GGA-PBEsol run on SnSiO4 (I-4), +1% biaxial strain in the (110) plane, other dimensions held (remark: without LO-TO splitting) finished: top optical phonon = 939 cm⁻¹
GGA-PBE run on Li2HOI (Pnma), +1.8% shear strain between [100] and [010] (remark: without LO-TO splitting) finished: top optical phonon = 3564 cm⁻¹
GGA-PBE run on Pb2ZrHfO6 (P4mm) (remark: without LO-TO splitting) finished: top optical phonon = 719 cm⁻¹
PET-OMAD-S (machine-learned potential) run on RhHgPb4 (I422) (remark: without LO-TO splitting) finished: top optical phonon = 151 cm⁻¹
SevenNet-0+D3(BJ) (machine-learned potential) run on HgZrTa2O8 (Cm) (remark: without LO-TO splitting) finished: top optical phonon = 916 cm⁻¹
GGA-PBEsol run on silver yttrium sulfide (AgYS2) (R-3m), at the lattice parameters of NaYS2 (remark: without LO-TO splitting) finished: top optical phonon = 254 cm⁻¹
GGA-PBEsol run on cesium thallium chloride (CsTlCl2) (P-3m1) (remark: without LO-TO splitting) finished: top optical phonon = 150 cm⁻¹
PET-MAD-S 1.6 (machine-learned potential) run on carbon, sheet (remark: without LO-TO splitting) finished: top optical phonon = 1380 cm⁻¹
SevenNet-l3i5 (machine-learned potential) run on TaNbP2 (Pmmn) (remark: without LO-TO splitting) finished: top optical phonon = 385 cm⁻¹
optB88-vdW run on WReS2Se2 (P-6m2) (remark: without LO-TO splitting) finished: top optical phonon = 412 cm⁻¹
PET-OMat-S+D3(BJ) (machine-learned potential) run on TiGeC2 (P63mc), +0.8% biaxial strain in the (0001) plane (remark: without LO-TO splitting) finished: top optical phonon = 739 cm⁻¹
PET-OMat-S (machine-learned potential) run on HfNb3Si4 (Pm) (remark: without LO-TO splitting) finished: top optical phonon = 440 cm⁻¹
GGA-PBE run on ScInN2 (R-3m) (remark: without LO-TO splitting) finished: top optical phonon = 562 cm⁻¹
GGA-PBEsol run on ordered Cd0.5Zn0.5O (Pmc21) (remark: without LO-TO splitting) finished: top optical phonon = 524 cm⁻¹
GGA-PBE run on ordered MgS0.5Se0.5 (P4/mmm), uniaxial strain ∥ [110]: +1.5% (remark: without LO-TO splitting) finished: top optical phonon = 268 cm⁻¹
GGA-PBEsol run on CuAu-ordered Al0.5Ga0.5N, ε_biax = +2% in the (001) plane, all other strains zero (remark: without LO-TO splitting) finished: top optical phonon = 649 cm⁻¹
PBEsol+D3(BJ) run on α-lithium metaaluminate (R-3m), uniaxial strain ∥ [0001]: +1% (remark: without LO-TO splitting) finished: top optical phonon = 729 cm⁻¹
GFN1-xTB (tight binding) run on aluminum gallium arsenide (Al2GaAs3) (I-4m2), (110) in-plane biaxial strain of +3% (remark: without LO-TO splitting) finished: top optical phonon = 344 cm⁻¹
SevenNet-l3i5 (machine-learned potential) run on Zr6CB5 (C2/m) (remark: without LO-TO splitting) finished: top optical phonon = 544 cm⁻¹
GGA-PBE run on alpha-molybdenum disilicide (I4/mmm), uniaxial strain ∥ [001]: -2.4% (remark: without LO-TO splitting) finished: top optical phonon = 458 cm⁻¹ [measured: unstrained MoSi2 (I4/mmm): highest zone-centre phonon 440 cm⁻¹ (Raman scattering)]
GGA-PBEsol run on hafnium ruthenium silicide (HfRuSi) (F-43m) (remark: without LO-TO splitting) finished: top optical phonon = 237 cm⁻¹
GGA-PBEsol run on ordered Ge0.5Si0.5O2 (Cmmm), (001) in-plane biaxial strain of -3% (remark: without LO-TO splitting) finished: top optical phonon = 936 cm⁻¹
GGA-PBEsol run on MgCdS2 (R3m), -1.5% biaxial strain in the (10-10) plane (remark: without LO-TO splitting) finished: top optical phonon = 344 cm⁻¹
MACE-MPA-0 (machine-learned potential) run on Fe-Co-Pd-Ni compound Fe2Co2PdNi3 (Pmm2) (remark: without LO-TO splitting) finished: top optical phonon = 243 cm⁻¹